Simulation summary

Calculations on intermetallic La2AgAuSn2 (space group P3m1) with DFT (r2SCAN) yield a mean atomic volume of 26.6 A^3/atom. With DFT (r2SCAN), we obtain for sodium gallium aluminum oxide (Na2GaAlO4) (space group I-4) a mean atomic volume of 12.5 A^3/atom. Calculations on intermetallic Ca2Au2Bi (space group Cmmm) with r2SCAN+rVV10 yield a mean atomic volume of 24.8 A^3/atom. Calculations on C14H9Cl2N3O3S (space group P-1) with r2SCAN+rVV10 yield a mean atomic volume of 11.2 A^3/atom. Calculations on ZnCl2 (space group P42/nmc) with r2SCAN+rVV10 yield a mean atomic volume of 23.6 A^3/atom. In experiments on ZnCl2 (P21/c), the volume is 25.10 Å³/atom (diffraction). With r2SCAN+rVV10, we obtain for C6H8N2O4 (space group P21/c) a mean atomic volume of 9.3 A^3/atom. Experimentally, it has a volume of 10.45 Å³/atom (180 K, diffraction). With DFT (r2SCAN), we obtain for Li5TcO5 (space group C2/m) a mean atomic volume of 9.2 A^3/atom. Calculations on thallium silver tin chloride (TlAgSn2Cl6) (space group P1) with r2SCAN+rVV10 yield a mean atomic volume of 27.9 A^3/atom. Calculations on CsRe6S8Br3 (space group P21/c) with DFT (r2SCAN) yield a mean atomic volume of 25.7 A^3/atom. When CsRe6S8Br3 (P21/c) is measured, the volume is 24.45 Å³/atom (293 K, diffraction). Calculations on calcium magnesium silicide (CaMg14Si) (space group Amm2) with DFT (r2SCAN) yield a mean atomic volume of 22.7 A^3/atom. With r2SCAN+U+rVV10, we obtain for CrSiF6·4H2O (space group P21/c) a mean atomic volume of 8.8 A^3/atom. Calculations on radium strontium oxide (RaSrO2) (space group R-3m) with DFT (r2SCAN) yield a mean atomic volume of 20.2 A^3/atom. With DFT (r2SCAN), we obtain for intermetallic Ba2Rh3Sn5 (space group Ibam) a mean atomic volume of 24.4 A^3/atom. Calculations on potassium thallium gold oxide (K4Tl3AuO8) (space group C2/m) with DFT (r2SCAN) yield a mean atomic volume of 15.9 A^3/atom. Calculations on intermetallic Sr6Ca5Mg (space group Immm) with DFT (r2SCAN) yield a mean atomic volume of 47.5 A^3/atom. Calculations on intermetallic Sr3Ag3Al8 (space group Immm) with DFT (r2SCAN) yield a mean atomic volume of 21.7 A^3/atom.